Simulation summary

crystal, symmetry, functional, remark, result, measured
Ba-Mg-In compound BaMg2In2, I4/mmm, r²SCAN+rVV10, -, magnetic moment 0.00 μB/atom, -
HfGeTe4, Pmn21, "a calculation of effective masses (r²SCAN on HSE06+D3's structure, without spin-orbit coupling)", -, hole effective mass in the lightest direction 0.48 m_e; hole effective mass in the heaviest direction 0.56 m_e; splitting between the top two valence bands at the VBM 0.13 eV; minimum energy separation to the next conduction band for states near the CBM 0.00 eV; minimum splitting between the top two valence bands near the VBM 0.03 eV, -
Ti-Pt-Zn compound TiPtZn2, Fm-3m, r²SCAN+rVV10, -, formation energy from the elements -0.52 eV atom⁻¹, -
3R-calcium disilicide, -, "r²SCAN+rVV10, for the best-conducting or the mean polarisation", -, photon energy for an interband contribution of 1 to the imaginary permittivity (light polarized along the best-conducting direction or polarization-averaged) 0.76 eV; first plasmon energy E_p (best-conducting or mean polarisation) 0.66 eV, -
LaCrF6, R-3, r²SCAN+U, the magnetic order is undecided, "largest site-resolved magnetic moment 2.40 μB; magnetisation μ_0M 0.37 T; lowest energy among non-FM spin configurations, referenced to FM 0.0 meV per magnetic atom", -
LaZnGeO, P4/nmm, r²SCAN, -, formation energy from the elements -1.75 eV atom⁻¹, -
SrCa2CdO4, Cmmm, r²SCAN, -, hole effective mass in the heaviest direction 1.889 m_e; splitting between the top two valence bands at the VBM 0.09 eV, -
C15 CaAl2, -, r²SCAN, -, mean atomic volume 21.2 Å³ per atom, volume = 21.49 Å³/atom (diffraction)